Computed values

- pyrochlore Sn2Gd2O7, [110]–[001] shear strain: +1.8%: PBEsol largest spin moment on one atom 6.783 μB, energy relative to the unstrained cell 1.198 meV/atom, shear stress 1.626 GPa [lab value: unstrained Sn2Gd2O7 (pyrochlore, Fd-3m): ordered moment = 6 μB (for Gd, 0.1 K, powder neutron diffraction)]
- NpBr3 (space group P63/m): HSE06 largest spin moment on one atom 3.845 μB
- Mg5MnS6 (space group C2/m): HSE06 largest spin moment on one atom 4.505 μB
- NpLi3Se4 (space group #69): HSE06 largest spin moment on one atom 2.596 μB
- RhSi4O10 (space group #130): HSE06+D3 largest spin moment on one atom 1.854 μB
- TbNiBi (space group F-43m): WC largest spin moment on one atom 5.895 μB
- VSr2O3 (space group #12): LDA largest spin moment on one atom 2.171 μB
- NiCa2O4 (space group #227), constrained to the Sr2NiO4 lattice: r²SCAN largest spin moment on one atom 1.992 μB
- AuPrO3 (space group #167), constrained to the PrCuO3 lattice: HSE06 largest spin moment on one atom 1.888 μB
- La3CoAlS7 (space group P63), spins ferromagnetic: PBEsol largest spin moment on one atom 0.766 μB
- Fe2P2O7 (space group #14): MS1 largest spin moment on one atom 3.688 μB
- KMoOsO6 (space group P312), on the lattice of KCrOsO6: HSE06 largest spin moment on one atom 2.156 μB, median energy of the optical transitions 6.280 eV